We ran B3LYP on Au18Al17PS36 [P-3m1] and found that its calculated band gap is 2.54 eV.
When MnGeO4 [P4_2/m] is calculated with HSE06 hybrid DFT, the calculated band gap is 3.39 eV.
When Cs3VO3(O2) [P212121] is calculated with HSE06 hybrid DFT, the calculated band gap is 4.85 eV.
We ran HSE06 hybrid DFT on PbPdO2 [Imma] and found that its calculated band gap is 0.85 eV.
When BaSi3O7 [P21] is calculated with HSE06 hybrid DFT, the calculated band gap is 6.66 eV.
We ran r2SCAN meta-GGA on ordered TiRu2Sn0.5Ge0.5 [I4_1/amd] and found that its calculated band gap is 0.12 eV.
When Li2BaMg2SiTe2 [R-3m] is calculated with DD-r2SCANH with spin-orbit coupling, the calculated band gap is 1.24 eV.
When Zn3Ge5Re4O6N10 [Cm] is calculated with DD-r2SCANH with spin-orbit coupling, the calculated band gap is 2.68 eV.
We ran r2SCAN meta-GGA on Ga2BAs3 [Cmc2_1] and found that its calculated band gap is 1.12 eV.
When MgBe2(PO4)2 [C2/c] is calculated with PBE0, the calculated band gap is 8.44 eV.
When HoPaO4 [I4_1/amd] is calculated with HSE06 hybrid DFT (remark: 4f levels left out), the calculated band gap is 4.54 eV.
We ran r2SCAN meta-GGA on Ce2OsIr3 [R-3m] and found that its calculated band gap is 0.00 eV.
We ran DD-RSH-CAM with spin-orbit coupling on ordered CaMg0.5Cd0.5S2 [P4/mmm] and found that its calculated band gap is 1.95 eV.
We ran HSE06 hybrid DFT on CsTaWO5F2 [P1] and found that its calculated band gap is 4.14 eV.
We ran HSE06 hybrid DFT on chalcopyrite LiAlTe2 and found that its calculated band gap is 3.08 eV.
We ran evGW0 on InPO4 [I41/amd] and found that its calculated band gap is 6.48 eV. Experiment gives InPO4 (Cmcm) a band gap of 3.8 eV.
When RaWS4 [I4_1/acd] is calculated with HSE06 hybrid DFT, the calculated band gap is 2.85 eV.
We ran r2SCAN+rVV10 on 1T-TiSe2 and found that its calculated band gap is 0.00 eV. When it is measured, the band gap is 0.08 eV (1T, normal (undistorted) phase, single crystal, ARPES).
We ran HSE06 hybrid DFT on ordered K0.75Li0.25NbO3 [P4mm] and found that its calculated band gap is 3.10 eV.
When CaLuYO4 [Pnma] is calculated with HSE06 hybrid DFT, the calculated band gap is 5.15 eV.
We ran r2SCAN+U+rVV10 on Ca2Cu(PO4)2 [C2/m] and found that its calculated band gap is 2.51 eV.
When Si5As3H [P-3m1] is calculated with HSE06 hybrid DFT, the calculated band gap is 1.52 eV.
We ran HSE06 hybrid DFT on SiSe2 [Ibam] and found that its calculated band gap is 2.92 eV. As measured, SiSe2 (phase not stated) has a band gap of 2.4 eV.
When LuGaO3 [P6_3cm] is calculated with HSE06 hybrid DFT, the calculated band gap is 4.58 eV.
When Dy2NiSn6 [Fm-3m] is calculated with r2SCAN meta-GGA (remark: 4f levels left out), the calculated band gap is 0.00 eV.
When NaCaPO4 [Pnma] is calculated with HSE06 hybrid DFT, the calculated band gap is 6.58 eV.
We ran HSE06 hybrid DFT on ordered ZnSn0.5Si0.5N2 [Pna2_1] and found that its calculated band gap is 2.85 eV.
We ran r2SCAN+rVV10 on Ba2Y9B12 [P321] and found that its calculated band gap is 0.00 eV.
We ran an optimally tuned hybrid with spin-orbit coupling on ordered Mg0.5Zn0.5Al2O4 [Pmma] and found that its calculated band gap is 8.19 eV.
We ran HSE06 hybrid DFT on BeSnAsP [Cc] and found that its calculated band gap is 1.39 eV.
When Rb3Ga13As10 [Pm-3] is calculated with r2SCAN meta-GGA, the calculated band gap is 0.00 eV.
We ran HSE06 hybrid DFT on SrIF [P4/nmm] and found that its calculated band gap is 5.53 eV.